{"formula": "Zr2S3Se", "sg": "P-3m1, No. 164", "xc": "HSE06@PBE", "computed lowest direct bandgap [eV]": 2.093}
{"formula": "HfW2CN2", "sg": "P3m1, No. 156", "case": "keeping the HfNb2CN2 lattice", "xc": "r2SCAN", "nearest-neighbor distance averaged over all atoms [Å]": 2.187, "mean distance between the tungsten site and the 6 closest atoms [Å]": 2.226}
{"formula": "CdZn3O4", "sg": "I-42m, No. 121", "xc": "PBEsol", "heat of formation [eV atom⁻¹]": -1.4}
{"formula": "cubic BaSnO3", "case": "ε_[001] = -1.5%, uniaxial", "xc": "PBE+SOC", "average volume per atom [Å³ per atom]": 15, "experiment": "unstrained BaSnO3 (Pm-3m): volume 13.87 Å³/atom (diffraction)"}
{"formula": "spinel Co2SiO4", "case": "8 GPa", "xc": "rigid-ion Morse (force field)", "average volume per atom [Å³ per atom]": 9, "experiment": "Co2SiO4 (Pnma) at ambient pressure: volume 10.54 Å³/atom (diffraction)"}
{"formula": "ReO3-type MoO3", "sg": "Pm-3m, No. 221", "xc": "PBE", "bulk modulus [GPa]": 209}
{"formula": "KLaTi2O6", "sg": "P4/mmm, No. 123", "case": "+2% biaxial (001) strain at constant perpendicular cell length", "xc": "LDA", "remark": "doubtful", "me* [m₀]": 0.60}
{"formula": "Bi2ScAlO6", "sg": "P4/mmm, No. 123", "xc": "PBE", "average volume per atom [Å³ per atom]": 12}
{"formula": "AlTaCSi", "sg": "R3m, No. 160", "xc": "MACE-MPA-0 (machine-learned potential)", "remark": "without LO-TO splitting", "maximum zone-center phonon frequency (no LO-TO splitting) [cm^-1]": 448}
{"formula": "TiV3O8", "sg": "Pmm2, No. 25", "xc": "PW91", "remark": "doubtful: it includes the strain energy of another functional's geometry", "heat of formation [eV atom⁻¹]": -2.6}
{"formula": "K3Sb", "sg": "P6_3/mmc, No. 194", "xc": "rSCAN", "average volume per atom [Å³ per atom]": 43, "experiment": "volume 42.02 Å³/atom (diffraction)"}
{"formula": "SnSSe", "sg": "P3m1, No. 156", "xc": "LDA", "average volume per atom [Å³ per atom]": 23}
{"formula": "ScInO3", "sg": "R32, No. 155", "case": "biaxially strained by -1.5% in the (0001) plane", "xc": "PBEsol", "average volume per atom [Å³ per atom]": 12}
{"formula": "Pb3GeSSe2Te", "case": "freestanding sheet, +1.5% uniaxial strain along the shortest lattice vector", "xc": "PBE", "computed lowest direct bandgap [eV]": 1.116}
{"formula": "YNbO4", "sg": "Cmmm, No. 65", "case": "7.5 GPa", "xc": "PBE", "me* [m₀]": 0.84}
{"formula": "Sc3In3AlN7", "sg": "Cm", "case": "+3% biaxial strain in the (001) plane, other dimensions held", "xc": "mBJ", "me* [m₀]": 0.26}
{"formula": "Ta2NbSi6", "sg": "C222, No. 21", "case": "uniaxially strained by +2.4% along [010], zero transverse strain", "xc": "r2SCAN", "electronic density of states near the Fermi level (within about 0.2 eV) [states/eV per atom]": 0.319}
{"formula": "Ru4GeSi3", "sg": "R3, No. 146", "xc": "PBE", "average volume per atom [Å³ per atom]": 14}
{"formula": "ScLuO3", "sg": "R32", "xc": "PBE", "heat of formation [eV atom⁻¹]": -3.5}
{"formula": "W2Zr2S5Se3", "sg": "P3m1", "xc": "PBE+D3(BJ)", "computed energy band gap [eV]": 0.0}
{"formula": "Zn4SeS3", "sg": "P-43m, No. 215", "case": "15 GPa", "xc": "PBE+U", "computed energy band gap [eV]": 2.4}
{"formula": "Ge2BiSbS5", "sg": "Cm, No. 8", "case": "ε_[001] = -0.5%, uniaxial", "xc": "PBEsol", "average volume per atom [Å³ per atom]": 23}
{"formula": "Co2PtSi6", "sg": "P-3m1, No. 164", "xc": "PET-OMat-S (machine-learned potential)", "average volume per atom [Å³ per atom]": 14}
{"formula": "GaAlSe3", "sg": "R32, No. 155", "xc": "MACE-MPA-0+D3(BJ) (machine-learned potential)", "C44 [GPa]": 19.59, "VRH Poisson's ratio": 0.347, "polycrystalline longitudinal elastic wave velocity vl [km/s]": 4.555, "polycrystalline transverse sound velocity [km/s]": 2.204, "Debye temperature derived from elastic moduli [K]": 268.4}
{"formula": "MgSeO4", "sg": "Cmcm, No. 63", "xc": "HSE06@PBE", "computed lowest direct bandgap [eV]": 4.965}
{"formula": "413 MAX phase Ti4AlN3", "case": "biaxially strained by -1.6% in the (0001) plane", "xc": "GFN1-xTB (tight binding)", "strain energy [meV per atom]": 6.205, "average in-plane stress (tensile positive) [GPa]": -6.319}
{"formula": "Sr2PbTiO6", "sg": "I4/m, No. 87", "xc": "mBJ", "me* [m₀]": 0.41}
{"formula": "Na2ThF6", "sg": "P-62m, No. 189", "xc": "SevenNet-0 (machine-learned potential)", "lowest optical-branch frequency at the BZ center (negative for an imaginary mode) [cm^-1]": -55.69}
{"formula": "In7P6As", "sg": "Imm2, No. 44", "case": "ε_[001] = -0.5%, uniaxial", "xc": "PBE", "a [Å]": 4.243, "length of lattice vector b [Å]": 29.69, "unit-cell edge length c [Å]": 5.952, "mass per unit volume [g/cm3]": 4.716, "nearest-neighbor distance averaged over all atoms [Å]": 2.583, "minimum first-shell distance around P [Å]": 2.574}
{"formula": "EuPt4In4", "sg": "P6_3/mmc, No. 194", "xc": "PBE+U", "a [Å]": 4.642, "unit-cell edge length c [Å]": 20.66}
{"formula": "Li2Bi2SO3", "sg": "Imm2, No. 44", "xc": "MACE-MPA-0+D3(BJ) (machine-learned potential)", "lowest optical-branch frequency at the BZ center (negative for an imaginary mode) [cm^-1]": -74.27}
{"formula": "W4As3Te2Cl3", "sg": "Pm", "xc": "r²SCAN+rVV10", "electronic density of states near the Fermi level (within about 0.4 eV) [states/eV per atom]": 0.431}